Calculated properties

We ran GW (G₀W₀@PBEsol) on O3-NaScO<sub>2</sub> [R-3m, #166] (under 2 GPa pressure) and found that its calculated energy band gap is 6.50 eV. When cadmium(II) telluride (uniaxial strain ε = +1.5% along [001]) is calculated with PBE0@PBE, the calculated energy band gap is 2.12 eV. When unstrained CdTe (sphalerite, F-43m) is measured, the band gap is 1.5 eV (at Γ). When iridium is calculated with RPBE, the density of states within about 0.2 eV of the Fermi energy is 0.983 states/eV per atom, the average Fermi velocity is 7.471 10⁵ m/s, the unscreened plasma energy averaged over polarisation directions is 10.29 eV and the direction-averaged resistivity scaling figure of merit (ρ<sub>0λ</sub>) is 3.778 10⁻¹⁶ Ω m². Measurements on Ir (Fm-3m) find a product of resistivity and mean free path of 3.8 10⁻¹⁶ Ω m² (film, 295 K, by Fuchs' model, Fuchs-Sondheimer fit of resistivity against thickness). When α-Sn [Fd-3m] is calculated with PET-OMat-S (machine-learned potential), the mean atomic volume is 36.8 Å³/atom. Experimentally, Sn (Fd-3m) has a volume of 34.19 Å³/atom (diffraction). When half-Heusler ZrNiGe [F-43m, #216] is calculated with PET-OMat-S (machine-learned potential), the B<sub>0</sub> is 139 GPa. When rhombohedral AlBN<sub>2</sub> [R3m, #160] (uniaxial strain ε = +0.5% along [0001]) is calculated with DFT (PBEsol), the unit-cell edge length a is 2.844 Å, the c lattice constant is 14.08 Å, the volumetric mass density is 3.322 g cm⁻³, the average nearest-neighbour interatomic distance is 1.645 Å, the d<sub>min</sub>(Al–first shell) is 1.806 Å and the longest Al–X distance (X = first-shell neighbor) is 1.888 Å. We ran DFT (PBEsol) on MgGeO3 [R-3c] and found that its average electron effective mass is 0.31 mₑ. When cubic sodium iodide [Fm-3m, #225] is calculated with DFT (PBEsol), the B<sub>0</sub> is 17 GPa. In the lab, it shows a bulk modulus of 16.1 GPa (295 K, average of room-temperature measurements in Landolt-Börnstein). We ran DFT (PBE) on CsCl-type ruthenium monosilicide (uniaxial strain ε = +0.75% along [110]) (remark: doubtful) and found that its density of states within about 0.2 eV of the Fermi energy is 0.138 states/eV per atom. We ran DFT (r2SCAN) on tetragonal ordered In<sub>0.25</sub>Al<sub>0.75</sub>P<sub>0.5</sub>As<sub>0.5</sub> [P-4m2, #115] and found that its mean atomic volume is 22.9 Å³/atom. We ran DFT (PBE) on ZrTa3C4 [Pm-3m] (remark: doubtful) and found that its mixing enthalpy with respect to Fm-3m ZrC and Fm-3m TaC is -9.321 meV atom⁻¹. We ran DFT (PBE) on rhombohedral Ti<sub>2</sub>MoB<sub>6</sub> [R-3m, #166] and found that its E<sub>f</sub> is -0.84 eV per atom. We ran DFT (LDA) on fluorite-type titanium(II) hydride and found that its density of states within about 0.2 eV of the Fermi energy is 0.566 states/eV per atom and its average Fermi velocity is 1.950 10⁵ m/s. When InAlN2 [R-3m] (+3.38% shear strain between [1-100] and [0001]) is calculated with PET-OMAD-S (machine-learned potential), the strain energy is 4.395 meV atom⁻¹ and the τ<sub>shear</sub> is 3.964 GPa. When tetragonal IrAgNiAl<sub>3</sub> [P4mm, #99] is calculated with DFT (PBEsol), the C<sub>33</sub> is 165.4 GPa, the C<sub>44</sub> is 86.03 GPa, the unscreened plasma energy averaged over polarisation directions is 5.372 eV, the unscreened plasma energy in the basal plane is 5.129 eV, the unscreened plasma frequency along c is 5.828 eV and the direction-averaged resistivity scaling figure of merit (ρ<sub>0λ</sub>) is 14.68 10⁻¹⁶ Ω m². We ran HSE06@PBE on cubic perovskite caesium cadmium fluoride [Pm-3m, #221] (+1% biaxial strain parallel to (001)) and found that its calculated minimum vertical band gap is 6.526 eV. We ran WC on cubic cadmium difluoride and found that its harmonic average of the effective mass of holes over crystal directions is 2.755 mₑ. We ran DFT (PBE) on tetragonal scandium orthotantalate [I-4m2, #119] (fixed YTaO<sub>4</sub> cell) and found that its harmonic average of the effective mass of holes over crystal directions is 4.394 mₑ. When Ta2VB6 [R-3m] is calculated with rev-vdW-DF2 (remark: doubtful: it includes the strain energy of another functional's geometry), the mixing enthalpy with respect to P6/mmm TaB<sub>2</sub> and P6/mmm VB<sub>2</sub> is 9.402 meV atom⁻¹. When HfVB2 [P4/mmm] is calculated with DFT (r2SCAN), the mean atomic volume is 11.9 Å³/atom. We ran DFT (PBEsol) on rock-salt strontium monoselenide and found that its volumetric mass density is 4.632 g cm⁻³, its average nearest-neighbour interatomic distance is 3.102 Å, its unit-cell edge length a is 6.205 Å and its ⟨d⟩ from the Sr site to its 6 NNs is 3.102 Å. Experiment gives it a density of 4.54 g/cm³ and a = 6.23 Å (cF8). We ran DFT (PBE) on gallium(III) antimonide (uniaxial strain ε = -3% along [001]) and found that its strain energy is 4.331 meV atom⁻¹ and its uniaxial stress (tension positive) is -1.522 GPa. We ran DFT (PBEsol) on delafossite LaCuO2 [R-3m] (at 8 GPa) (remark: without LO-TO splitting) and found that its highest-frequency Γ mode without LO–TO splitting is 696 1/cm. As measured, LaCuO2 (3-layer polytype, R-3m) at ambient pressure has a highest zone-centre phonon of 652 cm⁻¹ (powder, Raman). When monoclinic B<sub>2</sub>NP [Cm, #8] is calculated with PET-OMat-S+D3(BJ) (machine-learned potential), the E<sub>f</sub> is -0.44 eV per atom. When tetragonal LuPd<sub>2</sub>Si<sub>2</sub> [I4/mmm, #139] is calculated with DFT (PBEsol) (remark: without LO-TO splitting), the highest-frequency Γ mode without LO–TO splitting is 486 1/cm. When orthorhombic WTaC<sub>2</sub> [Pmm2, #25] is calculated with PET-MAD-S 1.6 (machine-learned potential), the E<sub>f</sub> is -0.29 eV per atom. When tetragonal MgZn<sub>2</sub>O<sub>3</sub> [I4/mmm, #139] is calculated with DFT (PBEsol), the mean atomic volume is 9.6 Å³/atom. When layered LiRhO<sub>2</sub> is calculated with DFT (PBE), the lowest zone-center optical phonon frequency (negative if imaginary) is 131.0 1/cm. We ran DFT (LDA) on tetragonal zirconium(IV) oxide (under 7.5 GPa pressure) and found that its calculated energy band gap is 3.83 eV. In experiments on ZrO2 (tetragonal, P42/nmc) at ambient pressure, the band gap is 5.8 eV. We ran HSE06@PBE on Sr3NAs [Pm-3m] and found that its calculated energy band gap is 1.44 eV. We ran DFT (PBEsol) on L10 PdZn [P4/mmm] and found that its C<sub>13</sub> is 153.0 GPa, its C<sub>33</sub> is 188.7 GPa, its C<sub>44</sub> is 91.92 GPa, its unscreened plasma energy averaged over polarisation directions is 7.266 eV, its unscreened plasma energy in the basal plane is 6.224 eV and its unscreened plasma frequency along c is 8.996 eV. We ran DFT (PBEsol) on hcp elemental thallium (remark: without LO-TO splitting) and found that its highest-frequency Γ mode without LO–TO splitting is 88 1/cm.